We ran r2SCAN on Na5P3O10 [C2/c] and found that its electron Fröhlich coupling constant is 4.63, its conduction-band polaron binding energy is 195 meV, its electron-polaron mass m_pol is 1.7 m₀ and its ⟨ħω_LO⟩ is 39 meV. We ran r2SCAN+rVV10 on HgCdS2 [Pmn21] and found that its max. phonon frequency is 298 cm⁻¹. When Am4OBr6 [P63mc] (at 300 K) is calculated with r2SCAN+rVV10, the a-axis lattice thermal conductivity is 0.51 W/(m K), the κL along b is 0.51 W/(m K) and the c-axis phonon thermal conductivity kph is 0.47 W/(m K). We ran r2SCAN on Al3CuSc2 [R-3m] (remark: without LO-TO splitting) and found that its highest phonon wavenumber at q = 0 (without LO–TO splitting) is 450 cm⁻¹. When SnNa2TeO6 [P-31c] is calculated with r2SCAN, the static εr is 8.1. When epsilon-Fe2O3 is calculated with r2SCAN+U, the average phonon frequency of the Fe atoms is 252 cm⁻¹ and the average phonon frequency of the O atoms is 436 cm⁻¹. We ran r2SCAN on WAl2O6 [P42/mnm] and found that its electronic dielectric constant is 4.49, its ε_ion is 14.9, its optical refractive index is 2.12, its birefringence δ is 0.119, its sub-gap reflectivity R is 0.129 and its electronic polarizability volume is 11.1 Å³ per formula unit. We ran r2SCAN+rVV10 on GaS [P-6m2] (at 300 K) and found that its lattice contribution to the thermal conductivity along a within one grain of size 100 nm is 18 W/(m K), its lattice thermal conductivity along the b axis within a single 100 nm grain is 18 W/(m K) and its κL ∥ c (within one 100 nm grain) is 0.97 W/(m K). When AlScSr2O5 [Ima2] (at 600 K) is calculated with r2SCAN, the wavenumber below which modes carry 50% of the heat in a polycrystal with 100 nm grains is 118 cm⁻¹ and the wavenumber below which modes carry 90% of the heat in a polycrystal with 100 nm grains is 527 cm⁻¹. When ordered ScSe0.75S0.25 [Cmmm] is calculated with r2SCAN, the Tc assuming an effective Coulomb repulsion μ* of 0.10 is 3.0 K and the Tc assuming an effective Coulomb repulsion μ* of 0.16 is 1.1 K. We ran r2SCAN+rVV10 on P [P-3m1] and found that its one-dimensional rms displacement of P atoms at 298 K is 0.117 angstrom. We ran r2SCAN on SnPtSi [R-3m] and found that its electrical resistivity along the a axis at 300 K is 14 uOhm cm and its c-axis resistivity at 300 K is 28 uOhm cm. We ran HSE06 with spin–orbit coupling on HgGeS [P3m1] and found that its intrinsic S at T = 600 K (DOS scattering model) is -752 μV K⁻¹ and its intrinsic S at T = 900 K (DOS scattering model) is -513 μV K⁻¹. When Cd3O2S [Cc] is calculated with r2SCAN, the minimum Cd–O interatomic distance is 2.19 angstrom and the minimum Cd–S interatomic distance is 2.51 angstrom. We ran r2SCAN on ZnAgPS4 [Pna21] and found that its theoretical E_gap is 2.64 eV. As measured, ZnAgPS4 (Pna21) has an optical gap of 2.76 eV (at an unstated temperature). When CuFeO5P [Pnma] is calculated with r2SCAN+U, the rms vibrational amplitude of Cu in the a direction at 298 K is 0.088 angstrom, the root-mean-square displacement of copper atoms along b at 298 K is 0.071 angstrom, the √⟨u_c²⟩ of Cu at 298 K is 0.069 angstrom, the rms vibrational amplitude of Fe in the a direction at 298 K is 0.074 angstrom, the root-mean-square displacement of iron atoms along b at 298 K is 0.066 angstrom and the √⟨u_c²⟩ of Fe at 298 K is 0.068 angstrom.